Computed values

C6H4BrNO (P21, no. 4), at 2 GPa | rVV10 (remark: doubtful: it relaxed to a cell whose proportions differ from the given one's by over 8%) | calculated smallest direct gap 0.734 eV
ilmenite-type LiNbO3 (R-3), +5.4% shear strain between [1-100] and [0001] | PBE0 | calculated smallest direct gap 6.342 eV [experiment: unstrained LiNbO3 (R3c): smallest direct gap 3.9 eV (single crystal, 298 K, direct transition)]
Sr4SeTe3 (Cmmm, no. 65), -2.4% uniaxial strain along [100] | DFT-HSE06 | calculated smallest direct gap 2.440 eV | hole mass (harmonic mean over directions) 0.387 m_e | energy relative to the unstrained cell 3.268 meV/atom | uniaxial stress, positive in tension -1.256 GPa
orthorhombic Ba2In2O5, -0.5% biaxial strain in the (001) plane | DFT-HSE06 | calculated smallest direct gap 2.226 eV [experiment: Ba2In2O5 (Ima2): optical gap 2.94 eV (at an unstated temperature, by diffuse reflectance spectroscopy, on a polycrystal)]
cesium hafnium oxide Cs2HfO3 (Cmce, no. 64) | DD-RSH-CAM | calculated smallest direct gap 6.726 eV
titanium selenide TiSe2 (Pbcn, no. 60), on the lattice of PbSe2 | DFT-HSE06 | calculated smallest direct gap 1.287 eV | median energy of the optical transitions 3.017 eV [experiment: TiSe2 (P-3c1): band gap 0.09 eV (film, 3 layers, 10 K, ARPES)]
Sr2UMgO6 (Fm-3m) | HSE12s | calculated smallest direct gap 4.637 eV
strontium lanthanum tin oxide SrLa2SnO6 (R3, no. 146), +2% biaxial strain in the (0001) plane | DFT (LDA) | calculated smallest direct gap 3.498 eV
gold rhodium selenide AuRhSe2 (P63/mmc, no. 194) | mBEEF | calculated smallest direct gap 1.188 eV
indium tantalum vanadium oxide In6TaVO8 (Pmm2, no. 25) | DFT-r2SCAN | calculated smallest direct gap 1.520 eV
alpha-NbO2 (I41/a, no. 88) | mBEEF | calculated smallest direct gap 0.937 eV
Ga3PAsSb (P3m1, no. 156), +2% uniaxial strain along [0001], other dimensions held | DFT-HSE06 | calculated smallest direct gap 0.192 eV
barium palladium oxide BaPdO3 (P63/mmc, no. 194) | DD-r2SCANH | calculated smallest direct gap 4.003 eV
Ag4Fe2Sn2Se7S (Pm, no. 6), at 2 GPa | HSE12s | calculated smallest direct gap 1.286 eV | largest spin moment on one atom 3.597 μB
aluminum oxide Al2O3 (Pbca, no. 61) | GW (G0W0@PBE) | calculated smallest direct gap 8.192 eV [experiment: Al2O3 (α (sapphire), R-3c): band gap 8.8 eV]
Sn2As2Te5 (P-3m1, no. 164), -1% biaxial strain in the (0001) plane | TASK | calculated smallest direct gap 0.300 eV
InB3P3As (Cm), +1% biaxial strain in the (001) plane, other dimensions held | DFT-r2SCAN | calculated smallest direct gap 0.454 eV
Na2CN2 (C2/m, no. 12) | DFT-r2SCAN | calculated smallest direct gap 4.047 eV
lanthanum sodium selenide LaNa3Se3 (R-3, no. 148) | vdW-DF-C09 | calculated smallest direct gap 2.669 eV
CaAlCuS3 (Cmcm) | DFT-PBEsol | calculated smallest direct gap 1.257 eV
RbNiO6I (P312, no. 149), at 4.5 GPa | DD-RSH-CAM | calculated smallest direct gap 4.835 eV | median energy of the optical transitions 8.827 eV
niobium iridium silicide NbIrSi (F-43m, no. 216), on the lattice of NbIrGe | DFT-PBEsol | calculated smallest direct gap 0.932 eV
scandium niobium fluoride ScNbF8 (Amm2, no. 38) | GW (G0W0@HSE06) | calculated smallest direct gap 8.527 eV
silver oxide Ag2O3 (Fdd2, no. 43), +1% biaxial strain in the (100) plane | DFT-HSE06 | calculated smallest direct gap 1.876 eV
La2Sn2O5Se2 (I4/mmm) | DFT-HSE06 | calculated smallest direct gap 0.770 eV | median energy of the optical transitions 6.408 eV
zirconium sulfide ZrS2 (P63mc, no. 186) | HSEsol | calculated smallest direct gap 2.329 eV
magnesium indium oxide Mg2In2O5 (P63/mmc, no. 194) | DFT-HSE06 | calculated smallest direct gap 3.148 eV | hole mass (harmonic mean over directions) 3.134 m_e
zinc lead tin sulfide ZnPb2SnS4 (C2/m, no. 12) | LC-ωPBE (remark: doubtful: the step to a band edge, which was taken from another method's bands, may not hold here) | calculated smallest direct gap 5.159 eV
calcium bismuth tin oxide CaBi2SnO6 (R3, no. 146) | DFT-HSE06 | calculated smallest direct gap 4.305 eV
potassium gallium arsenide K2Ga2As3 (P21/c, no. 14), +2.25% uniaxial strain along [100] | DFT-HSE06 | calculated smallest direct gap 1.730 eV | hole mass (harmonic mean over directions) 0.383 m_e | energy relative to the unstrained cell 2.735 meV/atom | uniaxial stress, positive in tension 1.460 GPa
C6H16Cu2N2O12 (P-1), at 1.5 GPa | DD-RSH-CAM | calculated smallest direct gap 1.392 eV
Ba3CaAg4Se2Te2F4 (I4mm), +0.8% biaxial strain in the (001) plane | PBEsol+D3(BJ) | calculated smallest direct gap 1.064 eV